First-principles data

Compound  Symmetry  Case  measured  Method  Calculated band-gap energy [eV]
Sc4As3Se  Cmmm  on the lattice of Sc4As3S  -  HISS+SOC  0.0
ZrAuAl  Amm2  -  -  hybrid DFT (HSE06)  0.0
Ba2InO3Br  P4/nmm  +2% biaxial strain in the (001) plane  -  PBEsol+D3(BJ)  1.8
YCu4Ga  Cmmm  -  -  sX-LDA  0.0
CuIn2AsSe2  I-4m2  +3% biaxial strain in the (001) plane  -  PBEsol+SOC  0.0
Pb2CdSn2S5  R-3m  -1.5% biaxial strain in the (0001) plane  -  r²SCANh  0.5
MgZn2O3  I4/mmm  +1.6% biaxial strain in the (001) plane, other dimensions held  MgZn2O3 (alloy, P63mc): band gap = 3.99 eV (film, optical transmission)  DFT-PBEsol  1.4
MgHgC4N4S4  I-4  -  -  r²SCAN0  4.7
half-Heusler ZrNiGe  F-43m  +1.5% biaxial strain in the (001) plane  -  DD-RSH-CAM  0.4
Mo3S3Se2Te  Cm  -0.75% biaxial strain in the (001) plane  -  HSE06+D3(BJ)  1.1
wurtzite ZnTe  P63mc  -  ZnTe (P63mc): band gap = 2.3 eV (nanostructure, micro-photoluminescence of single nanowires at room temperature)  hybrid DFT (HSE06)  2.3
Fe5Si  C2/m  -  -  hybrid DFT (HSE06)  0.0
ordered In0.75Ga0.25N  I-42m  +1% biaxial strain in the (001) plane  -  B3LYP  1.3
rhombohedral BaTiO3  R3m  +1.6% biaxial strain in the (0001) plane  BaTiO3 (P4mm): band gap = 3.3 eV (n-type)  hybrid DFT (HSE06)  4.1
RaSe2  C2/c  on the lattice of RaS2  -  hybrid DFT (HSE06)  1.6
Pt2In  P-1  -  -  hybrid DFT (HSE06)  0.0
ordered MgAs0.5P3.5  P1  -  -  PBEsol0+SOC  1.6
Li2TlAsS4  I-42m  -  -  hybrid DFT (HSE06)  2.3
Cd2Sn2S3Te  Amm2  on the lattice of Pb2Sn2S3Te  -  hybrid DFT (HSE06)  0.0
Co3N  P6322  -0.75% uniaxial strain along [0001]  -  DFT (r2SCAN)  0.0
Sr4PbTeSe4  I4/m  -  -  hybrid DFT (HSE06)  2.3
Nb5Ru  P4/mmm  -  -  HSE03  0.0
Ba2IrNiO6  Fm-3m  -  -  DFT (r2SCAN)  0.7
Co7Al  Fm-3m  +1.5% uniaxial strain along [001], other dimensions held  -  PBEsol+DMFT  0.0